DFT results

crystal, space group, system, method, result, observed
Sc2Zn2CP2, P-6m2, ε_biax = -3.6% in the (0001) plane, DFT-PBE, lattice constant a 3.672 Å; lattice constant c 9.673 Å; density 4.331 g/cm³; mean distance to the nearest neighbour 2.235 Å; shortest distance from Sc to its first shell of neighbours 2.120 Å; longest distance from Sc to its first shell of neighbours 2.836 Å, -
niobium arsenide (NbAs), I41md, ε_biax = +1% in the (110) plane, DFT-PBEsol, lattice constant a 3.450 Å; lattice constant c 11.71 Å; density 7.996 g/cm³; mean distance to the nearest neighbour 2.606 Å; shortest distance from Nb to its first shell of neighbours 2.606 Å; longest distance from Nb to its first shell of neighbours 2.638 Å, "unstrained NbAs (tetragonal NbAs-type, I41md): a = 3.452, c = 11.673 Å (300 K, powder XRD); unstrained NbAs (tetragonal, I41md): density = 7.93 g/cm³"
alpha-Si3N4, -, +0.8% uniaxial strain parallel to [0001], DFT-PBEsol, lattice constant a 7.759 Å; lattice constant c 5.680 Å; density 3.146 g/cm³; mean distance to the nearest neighbour 1.735 Å; shortest distance from N to its first shell of neighbours 1.730 Å; longest distance from N to its first shell of neighbours 1.757 Å, "unstrained Si3N4 (α, P31c): a = 7.752 Å (X-ray diffraction), density = 3.18 g/cm³ (x-ray diffraction)"
MgSnO2, Pm, at 5 GPa, PBE+D3(BJ), lattice constant a 4.749 Å; lattice constant b 3.366 Å; lattice constant c 10.79 Å; density 5.063 g/cm³; mean distance to the nearest neighbour 2.021 Å; shortest distance from O to its first shell of neighbours 1.958 Å, -
LiCrS2, C2/m, +1% uniaxial strain along [001], DFT-PBEsol, lattice constant a 5.807 Å; lattice constant b 3.438 Å; lattice constant c 6.017 Å; density 3.403 g/cm³; mean distance to the nearest neighbour 2.421 Å; shortest distance from Li to its first shell of neighbours 2.550 Å, "unstrained LiCrS2 (ordered NiAs type, P-3m1): density = 3.26 g/cm³ (X-ray density, X-ray diffraction)"
Ru-Cu-Al compound Ru2Cu5Al5, R3, ε_biax = +2% in the (0001) plane, DFT-PBE, lattice constant a 4.779 Å; lattice constant c 25.39 Å; density 6.497 g/cm³; mean distance to the nearest neighbour 2.538 Å; shortest distance from Ru to its first shell of neighbours 2.503 Å; longest distance from Ru to its first shell of neighbours 2.796 Å, -
scandium titanium nitride (Sc3TiN4), Pm-3m, +2% uniaxial strain parallel to [111], DFT-PBEsol, lattice constant a 4.410 Å; density 4.623 g/cm³; mean distance to the nearest neighbour 2.205 Å; shortest distance from Sc to its first shell of neighbours 2.205 Å; longest distance from Sc to its first shell of neighbours 2.205 Å; mean transverse strain -0.365 %, -
SnGeSiN4, Pm, ε_biax = +2% in the (001) plane, DFT-PBE, lattice constant a 8.370 Å; lattice constant b 3.209 Å; lattice constant c 8.211 Å; density 4.798 g/cm³; mean distance to the nearest neighbour 1.834 Å; shortest distance from Sn to its first shell of neighbours 2.003 Å, -
manganese cobalt antimonide (MnCoSb4), P2/m, +1% uniaxial strain parallel to [100], DFT-PBEsol, lattice constant a 5.739 Å; lattice constant b 3.278 Å; lattice constant c 6.455 Å; density 8.219 g/cm³; mean distance to the nearest neighbour 2.538 Å; shortest distance from Mn to its first shell of neighbours 2.587 Å, -
tin silicide (Sn3Si2), Cm, ε_biax = -1% in the (001) plane, DFT-r2SCAN, lattice constant a 14.12 Å; lattice constant b 4.283 Å; lattice constant c 10.58 Å; density 4.866 g/cm³; mean distance to the nearest neighbour 2.522 Å; shortest distance from Sn to its first shell of neighbours 2.561 Å, -
wurtzite ZnSe, -, -, DFT-PBEsol, lattice constant a 3.976 Å; lattice constant c 6.534 Å; density 5.359 g/cm³; mean distance to the nearest neighbour 2.439 Å, "a = 4.01, c = 6.54 Å (wurtzite), density = 5.26 g/cm³ (wurtzite, 300 K)"
hexagonal close-packed Ni, -, -0.8% uniaxial strain parallel to [1-100], DFT-PBEsol, lattice constant a 2.434 Å; lattice constant c 4.021 Å; density 9.398 g/cm³; mean distance to the nearest neighbour 2.434 Å; shortest distance from Ni to its first shell of neighbours 2.434 Å; longest distance from Ni to its first shell of neighbours 2.457 Å, "unstrained Ni (Fm-3m): density = 8.902 g/cm³ (at STP); unstrained Ni (hcp, P63/mmc): a = 2.495, c = 4.048 Å (298 K)"
K3ClI2, P-3m1, ε_biax = +2.4% in the (11-20) plane, DFT-r2SCAN, lattice constant a 4.882 Å; lattice constant c 12.14 Å; density 2.754 g/cm³; mean distance to the nearest neighbour 3.379 Å; shortest distance from K to its first shell of neighbours 3.239 Å; longest distance from K to its first shell of neighbours 3.571 Å, -
W2Mo2Se7Te, Pm, -, r2SCAN+D3(BJ), lattice constant a 5.762 Å; lattice constant b 3.331 Å; lattice constant c 13.22 Å; density 8.112 g/cm³; mean distance to the nearest neighbour 2.542 Å; β of the conventional cell 90.02 °, -
tantalum oxide (Ta2O5), Cmmm, ε_biax = -0.8% in the (001) plane, DFT-PBEsol, lattice constant a 3.809 Å; lattice constant b 12.90 Å; lattice constant c 3.863 Å; density 7.729 g/cm³; mean distance to the nearest neighbour 1.923 Å; shortest distance from Ta to its first shell of neighbours 1.886 Å, unstrained Ta2O5 (phase not stated): density = 8.2 g/cm³ (printed as specific gravity)
titanium niobium nitride (Ti4NbN5), C2/m, ε_biax = +2% in the (010) plane, DFT-r2SCAN, lattice constant a 10.24 Å; lattice constant b 2.978 Å; lattice constant c 7.570 Å; density 5.863 g/cm³; mean distance to the nearest neighbour 2.131 Å; shortest distance from Ti to its first shell of neighbours 2.105 Å, -
lithium thallium tin phosphide (LiTlSnP2), P-4m2, -, DFT-PBE, lattice constant a 4.260 Å; lattice constant c 7.569 Å; density 4.739 g/cm³; mean distance to the nearest neighbour 2.705 Å, -
ZrWN2, P-6m2, +1% uniaxial strain along [0001], DFT-PBE, lattice constant a 2.964 Å; lattice constant c 5.841 Å; density 11.33 g/cm³; mean distance to the nearest neighbour 2.198 Å; shortest distance from W to its first shell of neighbours 2.143 Å; longest distance from W to its first shell of neighbours 2.143 Å, -
CaH12O6Br2, P321, -0.5% uniaxial strain parallel to [0001], DFT-PBEsol, lattice constant a 8.010 Å; lattice constant c 3.901 Å; density 2.359 g/cm³; mean distance to the nearest neighbour 1.183 Å; shortest distance from Ca to its first shell of neighbours 2.427 Å; longest distance from Ca to its first shell of neighbours 2.556 Å, "unstrained CaH12O6Br2 (P321): a = 8.164, c = 4.016 Å (single crystal, X-ray diffraction), density = 2.3 g/cm³ (298 K)"
HfZrTiN3, P3m1, -, DFT-PBE, lattice constant a 3.169 Å; lattice constant c 7.711 Å; density 8.906 g/cm³; mean distance to the nearest neighbour 2.212 Å; shortest distance from N to its first shell of neighbours 2.162 Å; longest distance from N to its first shell of neighbours 2.310 Å, -
CoNiAl2, P4/mmm, -, DFT-PBE, lattice constant a 2.890 Å; lattice constant c 5.702 Å; density 5.984 g/cm³; mean distance to the nearest neighbour 2.484 Å, -
titanium platinum nickel silicide (Ti2PtNiSi4), Pm, ε_biax = -1% in the (001) plane, DFT (LDA), lattice constant a 5.250 Å; lattice constant b 3.583 Å; lattice constant c 5.967 Å; density 6.833 g/cm³; mean distance to the nearest neighbour 2.370 Å; shortest distance from Ni to its first shell of neighbours 2.252 Å, -
WMo, Cmme, -0.75% biaxial strain in the (001) plane, DFT-PBEsol, lattice constant a 3.114 Å; lattice constant b 4.410 Å; lattice constant c 8.950 Å; density 15.12 g/cm³; mean distance to the nearest neighbour 2.699 Å; shortest distance from W to its first shell of neighbours 2.699 Å, -
hafnium titanium nitride (Hf2Ti5N7), C2/m, "C2/m ordered phase, 52% dissimilar pairs", DFT-r2SCAN, lattice constant a 9.690 Å; lattice constant b 4.335 Å; lattice constant c 6.859 Å; density 8.086 g/cm³; mean distance to the nearest neighbour 2.142 Å; β of the conventional cell 98.16 °, -